First-principles data

Ti4NiCu3 (space group Pmm2)
functional: SevenNet-0 (machine-learned potential)
ΔE_f: -0.2 eV/atom

trigonal BaMgAsH (space group P3m1, trigonal)
functional: LDA
remark: doubtful: it includes the strain energy of another functional's geometry
ΔE_f: -0.9 eV/atom

orthorhombic Na₃Ca₂BiO₆ (space group Fddd, orthorhombic)
functional: LDA
remark: doubtful: it includes the strain energy of another functional's geometry
ΔE_f: -2.3 eV/atom

Mg2Ni4C (space group I41/amd)
functional: MACE-MPA-0 (machine-learned potential)
ΔE_f: -0.2 eV/atom

tetragonal NbV₃Cr₂Co₂ (space group I4mm, tetragonal)
functional: LDA
remark: doubtful: it includes the strain energy of another functional's geometry
ΔE_f: 0.0 eV/atom

Nb5VCr2 (space group C2)
functional: PBEsol
ΔE_f: 0.1 eV/atom

monoclinic AgIr₂Cu₂₁ (space group P2/m, monoclinic)
functional: HSE06
ΔE_f: 0.1 eV/atom

tetragonal CsKPdH₂ (space group I4mm, tetragonal)
functional: PBEsol
ΔE_f: -0.2 eV/atom

rhombohedral RbCl₃ (space group R3̄m, rhombohedral)
functional: LDA
ΔE_f: -1.2 eV/atom

monoclinic WGaSe₄ (space group C2/m, monoclinic)
functional: r2SCAN
ΔE_f: -0.4 eV/atom

orthorhombic BeCdSe₂ (space group Pna2₁, orthorhombic)
functional: HSE06
ΔE_f: -0.8 eV/atom

monoclinic InSb₅Se₄Te₅ (space group Cm, monoclinic)
functional: rVV10
ΔE_f: -0.2 eV/atom

tetragonal Ti₂Co (space group I4/mmm, tetragonal)
functional: SevenNet-l3i5 (machine-learned potential)
ΔE_f: -0.4 eV/atom

monoclinic TlCl₂Br (space group Cm, monoclinic)
functional: vdW-DF-cx
remark: doubtful: it includes the strain energy of another functional's geometry
ΔE_f: -0.8 eV/atom

CoNi3Pt4Se16 (space group P1)
functional: SOGGA
remark: doubtful: it includes the strain energy of another functional's geometry
ΔE_f: -0.4 eV/atom

monoclinic Ti₄Ga₂Sn₃Ge₃ (space group Cm, monoclinic)
functional: OFR2
remark: doubtful: it includes the strain energy of another functional's geometry
ΔE_f: -0.3 eV/atom

La8Te3S9 (space group C2)
functional: PBEsol
ΔE_f: -1.9 eV/atom

ScCo2Al (space group Pm-3m)
functional: PBEsol
ΔE_f: -0.5 eV/atom

cubic Ti₄N (space group Pm3̄m, cubic)
functional: PET-MAD-S 1.6 (machine-learned potential)
ΔE_f: -0.9 eV/atom

YPd2Sb (space group P63/mmc)
functional: optB88-vdW
remark: doubtful: it includes the strain energy of another functional's geometry
ΔE_f: -0.9 eV/atom

Zn4SnGeSi2As8 (space group P1)
functional: AM05
remark: doubtful: it includes the strain energy of another functional's geometry
ΔE_f: -0.1 eV/atom

M'-YTaO4 (space group P2/c)
functional: LDA
remark: doubtful: it includes the strain energy of another functional's geometry
ΔE_f: -3.6 eV/atom
observed: formation enthalpy -2067 kJ/mol (M' monoclinic, powder, 298 K, oxide melt solution calorimetry with literature oxide enthalpies)

monoclinic Ti₆CoNi₅ (space group C2/m, monoclinic)
functional: r2SCAN
ΔE_f: -0.4 eV/atom

chalcopyrite zinc tin arsenide (space group I4̄2d, tetragonal)
functional: PBEsol
ΔE_f: -0.1 eV/atom
observed: formation enthalpy -58.6 kJ/mol

hexagonal Sr₃PtIn₃Sn₂ (space group P6̄2m, hexagonal)
functional: HSE06
remark: doubtful: it includes the strain energy of another functional's geometry
ΔE_f: -0.7 eV/atom

hexagonal YIrBi (space group P6̄2m, hexagonal)
functional: vdW-DF-cx
remark: doubtful: it includes the strain energy of another functional's geometry
ΔE_f: -0.6 eV/atom

tetragonal Mg₂Cd₂S₃Se (space group P4/mmm, tetragonal)
functional: HSE06
ΔE_f: -1.0 eV/atom

tetragonal CaCu₂Zn₂ (space group I4/mmm, tetragonal)
functional: BLYP
remark: doubtful: it includes the strain energy of another functional's geometry
ΔE_f: -0.3 eV/atom

rhombohedral Sc₂GeTe (space group R3m, rhombohedral)
functional: PET-OMAD-S (machine-learned potential)
ΔE_f: -1.0 eV/atom

tetragonal LaScIn (space group P4/nmm, tetragonal)
functional: LDA
remark: doubtful: it includes the strain energy of another functional's geometry
ΔE_f: -0.4 eV/atom

CrRh5 (space group Cmmm)
functional: r2SCAN
ΔE_f: -0.1 eV/atom

orthorhombic Ag₂CdSnS₄ (space group Pmn2₁, orthorhombic)
functional: r2SCAN
ΔE_f: -0.5 eV/atom
observed: Ag2CdSnS4 (phase not stated): formation enthalpy -383.3 kJ/mol, or -0.4966 eV/atom (298 K)